- hafnium zirconium selenide Hf$_2$ZrSe$_6$ (P-31m, no. 162), 2D sheet, layer count 3: r²SCAN+D3(BJ)-ATM cleavage energy E$_{cl}$ 0.28 J/m²
- intermetallic Au$_3$In (Pmmn, no. 59), neutral Au vacancy defect (VAu) (site 1 of 2), 32-atom cell, Au-rich growth conditions: DFT-PBEsol E$_f$ 0.40 eV
- SnSi7C8 (Cm): HSE06@PBE calculated maximum gap around the Fermi energy 2.550 eV, calculated E$_{LUMO}$ − E$_{HOMO}$ 2.550 eV
- Y2Sc2AlN5 (R-3m), neutral N vacancy (next to 6 Sc), 30-atom cell: DFT-PBEsol average outward displacement of the defect's nearest neighbors 0.107 Å, maximum host-atom displacement 0.109 Å
- ordered Al$_{0.5}$Ga$_{0.5}$Sb (P-4m2, no. 115): PBE+D4 V/N 29.0 A^3/atom
- intermetallic Fe$_2$CoNi (100) (Pmma, no. 51), t$_{film}$ = 5.3 Å: WC total magnetic moment per atom 1.99 μ_B/atom
- AgTeSe2 (I4/mmm): revPBE+D3(BJ) (remark: doubtful) density of states within about 0.4 eV of the Fermi energy 0.471 states/eV per atom
- nickel oxide Ni$_2$O$_3$ (R-3c, no. 167): DFT-PBEsol density of states within about 0.4 eV of the Fermi energy 0.722 states/eV per atom, highest spin moment of any atom 0.000 μB
- titanium cobalt nickel silicide Ti$_2$Co$_2$NiSi$_4$ (P3m1, no. 156), (11-20) surface, t$_{film}$ = 3.7 Å: DFT-PBEsol calculated band gap E$_g$ 0.00 eV
- 2H-SnS2 (P-3m1), sheet, 3 layers: PBE+D3 E$_{vac}$ − E$_{CBM}$ 5.59 eV [experiment: SnS2 (P-3m1): electron affinity = 4.16 eV (single crystal, 300 K, slight surface contamination, possible band bending, XPS and IPES)]
- lithium iron germanide LiFe$_6$Ge$_4$ (R-3m, no. 166): DFT-PBEsol density of states within about 0.4 eV of the Fermi energy 0.738 states/eV per atom, highest spin moment of any atom 1.859 μB
- ZrGeSi$_4$N$_8$ (Pm, no. 6): GFN1-xTB (tight binding) (remark: doubtful: the cell is unstable against strain in DFT) compression modulus 118 GPa
- ZB InP (110), t$_{film}$ = 4.2 Å: HSE06@PBE calculated smallest direct gap 2.564 eV [experiment: bulk InP (zincblende, F-43m): band gap = 1.29 eV (300 K)]
- intermetallic Fe$_2$CoAu (Pmmm, no. 47): DFT-PBE formation energy 0.09 eV atom⁻¹
- α-ZnAl$_2$S$_4$: PET-OMat-S (machine-learned potential) V/N 18.3 A^3/atom [experiment: volume = 17.88 Å³/atom (diffraction)]
- indium antimonide InSb (Cmcm, no. 63), neutral Sb-on-In antisite defect (SbIn) (site 1 of 2), 24-atom cell, Sb-rich growth conditions: PET-OMat-S (machine-learned potential) E$_f$ 0.25 eV